Computed values

Compound & Space group & System & observed & Functional & Remark & Result \\
\hline
FeNi$_{3}$ & R$\bar{3}$m, #166 & ε$_{biax}$ = -2% in the (0001) plane & unstrained FeNi3 (Pm-3m): ordered moment = 3 μB (for Fe, ordered alloy, approximate value, neutron scattering) & DFT-PBEsol & - & density of electronic states g(E) within roughly 0.2 eV on either side of the Fermi level 1.219 states/eV per atom; mean Fermi speed 2.757 10⁵ m/s; electron spin polarization in an energy window around E$_{F}$ -57.93 %; highest spin magnetic moment among all atomic sites 2.236 μ_B; strain energy 12.86 meV/atom; ⟨σ$_{∥}$⟩ (tension positive) -9.627 GPa \\
body-centered cubic Mg & - & - & - & TPSS & - & density of electronic states g(E) within roughly 0.2 eV on either side of the Fermi level 0.417 states/eV per atom \\
AlCoNi & I4mm, #107 & -1.5% [110] uniaxial strain & - & DFT-PBE & - & density of electronic states g(E) within roughly 0.2 eV on either side of the Fermi level 1.440 states/eV per atom; mean Fermi speed 1.780 10⁵ m/s; electron spin polarization in an energy window around E$_{F}$ -58.98 %; highest spin magnetic moment among all atomic sites 0.757 μ_B; strain energy 0.887 meV/atom; σ (uniaxial, tension positive) -0.344 GPa \\
CSi$_{3}$ & Cmcm, #63 & - & - & DFT-PBEsol & - & density of electronic states g(E) within roughly 0.2 eV on either side of the Fermi level 0.203 states/eV per atom; VRH shear modulus G 56.28 GPa; aggregate Young's modulus Y (VRH) 146.2 GPa; Poisson's ratio (Hill) 0.299; empirical-model Hv 8.498 GPa; polycrystalline P-wave velocity 8.487 km/s \\
MoP$_{3}$TaW & Cm, #8 & - & - & LAK & - & density of electronic states g(E) within roughly 0.2 eV on either side of the Fermi level 0.479 states/eV per atom \\
RuPdPtNi & Pmmm & on the lattice of RuCoPtNi & - & revPBE & - & density of electronic states g(E) within roughly 0.2 eV on either side of the Fermi level 1.312 states/eV per atom; mean Fermi speed 3.329 10⁵ m/s; highest spin magnetic moment among all atomic sites 0.000 μ_B \\
MnNi$_{6}$Pt & Fm$\bar{3}$m, #225 & +2.25% [001] uniaxial strain, lateral dimensions fixed & - & DFT-PBEsol & - & density of electronic states g(E) within roughly 0.2 eV on either side of the Fermi level 1.229 states/eV per atom; highest spin magnetic moment among all atomic sites 3.476 μ_B; strain energy 5.097 meV/atom; σ (uniaxial, tension positive) 6.433 GPa \\
L12 TiPd3 & Pm-3m & on the lattice of TiZn3 & - & DFT-PBEsol & doubtful & density of electronic states g(E) within roughly 0.2 eV on either side of the Fermi level 0.315 states/eV per atom; mean Fermi speed 2.569 10⁵ m/s \\
AgAl$_{4}$Pd & P4/mmm, #123 & - & - & DFT (LDA) & - & density of electronic states g(E) within roughly 0.2 eV on either side of the Fermi level 0.331 states/eV per atom \\
CW$_{2}$ & P$\bar{3}$m1, #164 & at the lattice parameters of Ta$_{2}$C & - & RPBE & - & density of electronic states g(E) within roughly 0.2 eV on either side of the Fermi level 0.551 states/eV per atom; mean Fermi speed 6.176 10⁵ m/s \\
CNbTa & P3m1, #156 & - & - & DFT (r2SCAN) & - & density of electronic states g(E) within roughly 0.2 eV on either side of the Fermi level 0.252 states/eV per atom \\
AlAuTe$_{2}$ & R3m, #160 & - & - & DFT-PBE & - & density of electronic states g(E) within roughly 0.2 eV on either side of the Fermi level 0.205 states/eV per atom; mean Fermi speed 3.318 10⁵ m/s \\
AgAuIn$_{2}$Pd$_{2}$ & P$\bar{6}$m2, #187 & at the lattice parameters of AuAgCu$_{2}$In$_{2}$ & - & DFT-PBE & doubtful & density of electronic states g(E) within roughly 0.2 eV on either side of the Fermi level 0.354 states/eV per atom \\
Ag$_{3}$Au$_{3}$Sn$_{2}$ & Amm2, #38 & - & - & DFT (LDA) & doubtful & density of electronic states g(E) within roughly 0.2 eV on either side of the Fermi level 0.241 states/eV per atom \\
SeTi & P6$_{3}$/mmc, #194 & - & - & DFT-PBE & - & density of electronic states g(E) within roughly 0.2 eV on either side of the Fermi level 0.584 states/eV per atom; mean Fermi speed 2.666 10⁵ m/s \\
CoSbO4 & I-4m2 & +1.6% biaxial strain in the (100) plane, other dimensions held & - & DFT (LDA) & - & density of electronic states g(E) within roughly 0.2 eV on either side of the Fermi level 0.437 states/eV per atom; electron spin polarization in an energy window around E$_{F}$ -57.39 % \\
Mo$_{2}$P$_{4}$ReTa & Pmm2, #25 & - & - & LDA+SOC & - & density of electronic states g(E) within roughly 0.2 eV on either side of the Fermi level 0.395 states/eV per atom \\
NbPt$_{2}$Se$_{4}$Te$_{2}$ & C2/m, #12 & - & - & rSCAN & - & density of electronic states g(E) within roughly 0.2 eV on either side of the Fermi level 0.735 states/eV per atom \\
HfIn$_{2}$Si$_{2}$Ti & P$\bar{3}$m1, #164 & - & - & PW91 & - & density of electronic states g(E) within roughly 0.2 eV on either side of the Fermi level 0.785 states/eV per atom \\
CoNbRu$_{5}$Ta & Immm, #71 & +3% [100] uniaxial strain, lateral dimensions fixed & - & DFT-PBE & - & density of electronic states g(E) within roughly 0.2 eV on either side of the Fermi level 1.218 states/eV per atom; strain energy 17.11 meV/atom; σ (uniaxial, tension positive) 12.11 GPa \\
Fe3Co3Mg2C2 & P4mm & - & - & DFT-PBEsol & - & density of electronic states g(E) within roughly 0.2 eV on either side of the Fermi level 0.721 states/eV per atom; electron spin polarization in an energy window around E$_{F}$ -68.29 %; highest spin magnetic moment among all atomic sites 1.420 μ_B \\
K$_{2}$O$_{6}$WZr & P4/mmm, #123 & - & - & DFT-PBE & - & density of electronic states g(E) within roughly 0.2 eV on either side of the Fermi level 0.097 states/eV per atom \\
DySiTi & P4/nmm, #129 & - & ordered moment = 9.4 μB (for Dy, give or take 0.3, at 2 K, by neutron diffraction, on a powder) & DFT-PBE & - & density of electronic states g(E) within roughly 0.2 eV on either side of the Fermi level 2.774 states/eV per atom; electron spin polarization in an energy window around E$_{F}$ -60.43 %; highest spin magnetic moment among all atomic sites 4.777 μ_B \\
SrZnTaO4 & I4mm & - & - & DFT-PBEsol & - & density of electronic states g(E) within roughly 0.2 eV on either side of the Fermi level 0.317 states/eV per atom \\
CoFe$_{6}$Pt & P4/mmm, #123 & -3% [110] uniaxial strain, lateral dimensions fixed & - & revPBE & - & density of electronic states g(E) within roughly 0.2 eV on either side of the Fermi level 0.631 states/eV per atom; electron spin polarization in an energy window around E$_{F}$ -43.73 %; highest spin magnetic moment among all atomic sites 2.691 μ_B \\
YZn$_{5}$ & P6/mmm, #191 & at the lattice parameters of YNi$_{5}$ & - & AM05 & - & density of electronic states g(E) within roughly 0.2 eV on either side of the Fermi level 0.290 states/eV per atom \\
CrSi2-type Ge$_{2}$Ta & - & ε$_{biax}$ = -1.5% in the (10$\bar{1}$0) plane & - & DFT (r2SCAN) & - & density of electronic states g(E) within roughly 0.2 eV on either side of the Fermi level 0.341 states/eV per atom; strain energy 9.777 meV/atom; ⟨σ$_{∥}$⟩ (tension positive) -6.481 GPa \\
BaNb$_{2}$O$_{6}$Sr & P4/mmm, #123 & ε$_{biax}$ = +1% in the (100) plane & - & DFT-PBE & - & density of electronic states g(E) within roughly 0.2 eV on either side of the Fermi level 0.264 states/eV per atom; ⟨σ$_{∥}$⟩ (tension positive) 3.632 GPa \\
C$_{2}$Co$_{3}$Mg$_{2}$Ni$_{3}$ & Pmmm, #47 & - & - & DFT (LDA) & - & density of electronic states g(E) within roughly 0.2 eV on either side of the Fermi level 0.551 states/eV per atom \\
Al$_{3}$GaSe$_{4}$ & I422, #97 & at a pressure of 3 GPa & - & DFT (r2SCAN) & - & density of electronic states g(E) within roughly 0.2 eV on either side of the Fermi level 0.056 states/eV per atom \\
Mn$_{2}$P$_{2}$Sr & P$\bar{3}$m1, #164 & - & - & WC & - & density of electronic states g(E) within roughly 0.2 eV on either side of the Fermi level 0.684 states/eV per atom; electron spin polarization in an energy window around E$_{F}$ 14.93 %; highest spin magnetic moment among all atomic sites 1.749 μ_B \\
CGa$_{6}$Ti$_{2}$ & Fm$\bar{3}$m, #225 & - & - & DFT-PBEsol & - & density of electronic states g(E) within roughly 0.2 eV on either side of the Fermi level 0.819 states/eV per atom \\